DFT results

r2SCAN meta-GGA run on Sc4Pd2Zn (space group #166) finished: plasma energy ħω_p = 3.01 eV, root-mean-square Fermi velocity = 3.43 ×10⁵ m/s, ρλ = 19.5 ×10⁻¹⁶ Ω m², minimum unscreened plasma frequency = 2.91 eV, ω_p,max = 3.18 eV, resistivity scaling figure of merit ρλ for the best axis = 16.8 ×10⁻¹⁶ Ω m²
r2SCAN meta-GGA run on NbRhZn (space group #194) finished: mean imaginary part of the interband dielectric function from 800 to 2500 nm = 32
r2SCAN meta-GGA run on SrLaPt2 (space group #123) finished: volume-specific absorption cross-section σ_abs/V of a small sphere in H₂O (400–700 nm) = 17 μm²/μm³, volume-specific absorption cross-section σ_abs/V of a small sphere in H₂O (700–1350 nm) = 8.6 μm²/μm³
r2SCAN meta-GGA run on HfTiFe4 (space group #216) finished: absolute value of the spin moment μ_S at the Hf site (SOC included) = 0.51 μ_B, absolute value of the spin moment μ_S at the Ti site (SOC included) = 1.16 μ_B, absolute value of the spin moment μ_S at the Fe site (SOC included) = 2.48 μ_B, total spin mag. moment incl. SO coupling = 7.08 μB per formula unit
r²SCAN+rVV10 run on RbPrSe2 (space group #166) finished: 4p orbital population per Rb atom (occupied states) = 6.0, centroid of the occupied Rb 4p PDOS (E_VBM = 0) = -10.25 eV, 5d orbital population per Pr atom (occupied states) = 1.8, 4p orbital population per Se atom (occupied states) = 4.9, centroid of the occupied Se 4p PDOS (E_VBM = 0) = -1.28 eV
r2SCAN meta-GGA run on SrCa2LaS4 (space group P2/m) finished: average partial charge on strontium by Bader partitioning = 1.46 e, average partial charge on calcium by Bader partitioning = 1.49 e, average partial charge on lanthanum by Bader partitioning = 1.71 e, average partial charge on sulfur by Bader partitioning = -1.54 e
r2SCAN meta-GGA run on PdCu5Au4 (space group #123) finished: 4d orbital population per Pd atom (occupied states) = 9.5, Pd 4d-band center vs. E_F (occupied states) = -2.72 eV, 3d orbital population per Cu atom (occupied states) = 9.8, Cu 3d-band center vs. E_F (occupied states) = -2.47 eV, 5d orbital population per Au atom (occupied states) = 9.7, Au 5d-band center vs. E_F (occupied states) = -4.85 eV
r2SCAN meta-GGA run on Ca2Mg3Ag (space group #194) finished: Mg–Ag nearest-neighbor distance = 2.98 Å, Ca–Mg nearest-neighbor distance = 3.49 Å
r2SCAN meta-GGA run on MgZr4Zn (space group P4/mmm) finished: volume-specific absorption cross-section σ_abs/V of a small sphere in H₂O (400–700 nm) = 14 μm²/μm³, volume-specific absorption cross-section σ_abs/V of a small sphere in H₂O (700–1350 nm) = 4.3 μm²/μm³
r2SCAN meta-GGA run on Y2TiPt3Al4 (space group #115) finished: volume per atom = 18.6 Å³/atom
r2SCAN meta-GGA run on ScNi2Sn (space group #194) finished: volume per atom = 15.8 Å³/atom; vs experiment: ScNi2Sn (Fm-3m): volume = 15.10 Å³/atom (diffraction)
r2SCAN meta-GGA run on CaLaMg4Pt2 (space group #38) (remark: metallic, and in good metals electrons carry most of the heat) finished: bulk modulus divided by modulus of rigidity = 2.11, compressional wave velocity = 3.98 km s⁻¹, shear sound velocity = 2.14 km s⁻¹, average sound velocity = 2.39 km s⁻¹, Debye temperature (Θ_D) = 250 K, minimum lattice thermal conductivity κ_min = 0.57 W/(m·K)